First-principles data

Crystal, Space group, Functional, Birefringence, Index of refraction (n), lab value
KMgPO4, P21, "r2SCAN, of the electrons alone, at long wavelengths", 0.014, 1.513, -
orthorhombic NaMgBSe₃, "Pnma, orthorhombic", "HSEsol, of the electrons alone, at long wavelengths", 0.342, 2.061, -
CaAlO(BO3), P63, "r2SCAN, of the electrons alone, at long wavelengths", 0.047, 1.499, -
La2Po5O13, I-4m2, "HSE06, of the electrons alone, at long wavelengths", 0.139, 2.435, -
Cd3SeS2, Fdd2, "r2SCAN, of the electrons alone, at long wavelengths", 0.003, 2.414, -
BaC6Te, R3c, "r2SCAN, of the electrons alone, at long wavelengths", 0.122, 2.154, -
rhombohedral KTe₂O₆, "R3̄m, rhombohedral", "r2SCAN, of the electrons alone, at long wavelengths", 0.329, 2.297, -
NaCdBSe3, P-1, "r2SCANh, of the electrons alone, at long wavelengths", 0.451, 2.243, -
triclinic Ca₂ScTaO₆, "P1̄, triclinic", "r2SCAN, of the electrons alone, at long wavelengths", 0.030, 2.086, -
HfSiO4, P6422, "PBE0, of the electrons alone, at long wavelengths", 0.017, 1.535, -
AlO(OH), Pmn21, "r2SCAN, of the electrons alone, at long wavelengths", 0.065, 1.735, "AlO(OH) (boehmite, Cmcm): refractive index 1.64 (at 589 nm, single listed index); AlO(OH) (diaspore, Pnma): size of the birefringence 0.048 (single crystal, at 589 nm)"
rhombohedral Pb₂TiPoO₆, "R3m, rhombohedral", "HSE06, of the electrons alone, at long wavelengths", 0.166, 2.373, -
tetragonal LiZnAlAs₂, "P4̄m2, tetragonal", "HSEsol, of the electrons alone, at long wavelengths", 0.036, 2.999, -
LiAlTiO4, P4322, "r2SCANh, of the electrons alone, at long wavelengths", 0.028, 1.926, -
MgWO4, C2/m, "r2SCANh, of the electrons alone, at long wavelengths", 0.074, 1.813, "MgWO4 (P2/c): refractive index 2.2027 (at 633 nm, greatest principal value, prism coupler)"
orthorhombic GaSi₄As, "P2₁2₁2₁, orthorhombic", "r2SCANh, of the electrons alone, at long wavelengths", 0.059, 3.300, -